First-principles data

Task: estimate the PET-OMAD-S (machine-learned potential) result for tetragonal ordered Ga0.8Al0.2P0.8As0.2 [I-4m2].
Answer: average volume per atom 21 Å3/atom

Q: What does PET-OMAD-S (machine-learned potential) give for trigonal RbKCsRhH6 [P3m1]?
A: The lowest zone-center optical phonon frequency (negative if imaginary) is 64.49 cm-1.

Q: What does BLYP give for rhombohedral rubidium hexachlorotitanate (Rb2TiCl6) [R-3] (same cell size and shape as Rb2ZrCl6)?
A: The calculated direct gap E_g,dir is 2.169 eV.

Task: estimate the r2SCAN result for tetragonal ordered Ge0.25Si0.75 [I-42d] (+3% [100] uniaxial strain, lateral dimensions fixed).
Answer: lowest zone-center optical phonon frequency (negative if imaginary) 126.1 cm-1

Task: estimate the SevenNet-l3i5 (machine-learned potential) result for tetragonal Cd2OTe [I-42d] (remark: without LO-TO splitting).
Answer: highest-frequency Γ mode without LO–TO splitting 340 cm-1

Task: estimate the r2SCAN result for monoclinic SrZrAsPO8 [Cm] (remark: doubtful: two programs disagree under PBEsol).
Answer: average bond length from As to its 4 closest atoms 1.683 angstrom

Q: What does HSE06+D3(BJ) give for trigonal HfMo3S5Te3 [P3m1]?
A: The enthalpy of formation is -0.8 eV atom⁻¹.

Task: estimate the PBEsol result for tetragonal Sc2MgSi2 [P4/mbm].
Answer: elastic stiffness coefficient c44 92.22 GPa, Poisson's ratio (Hill) 0.207, longitudinal wave velocity of the polycrystalline aggregate 7.582 km/s, S-wave velocity of the polycrystalline material 4.610 km/s and elastic-constant Debye temperature T_D 576.8 K

Q: What does r2SCAN give for tetragonal barium peroxide [I4/mmm]?
A: The average volume per atom is 17 Å3/atom.
Experiment gives it a volume of 16.33 Å³/atom (diffraction).

Q: What does PBEsol+U give for monoclinic AuBiO2 [C2/m]?
A: The CBM effective mass is 0.39 m0.

Q: What does PBEsol give for Ba2HoSbO6 [Fm-3m] (-3% biaxial strain in the (001) plane) (remark: not the ground state; doubtful: the cells may be in different spin or electronic states, so their differences needn't come from the stated change)?
A: The strain-induced change in total energy is 42.19 meV/atom.

Q: What does PBEsol give for Ba2ZnWO6 [Fm-3m] (+2.4% biaxial strain in the (110) plane)?
A: The average volume per atom is 14 Å3/atom.
In experiments on unstrained Ba2ZnWO6 (Fm-3m), the volume is 13.37 Å³/atom (diffraction).

Task: estimate the HSEsol result for orthorhombic MoCo [Pmma].
Answer: calculated electronic band gap 0.0 eV

Task: estimate the PBEsol result for orthorhombic WCo2 [Immm] (remark: without LO-TO splitting).
Answer: highest-frequency Γ mode without LO–TO splitting 240 cm-1

Task: estimate the PET-OMat-S (machine-learned potential) result for CoCu2 [C2/m] (on the lattice of IrCu2) (remark: without LO-TO splitting).
Answer: highest-frequency Γ mode without LO–TO splitting 223 cm-1

Task: estimate the r2SCAN result for BaGaAlSe4 [P4/nbm].
Answer: enthalpy of formation -1.4 eV atom⁻¹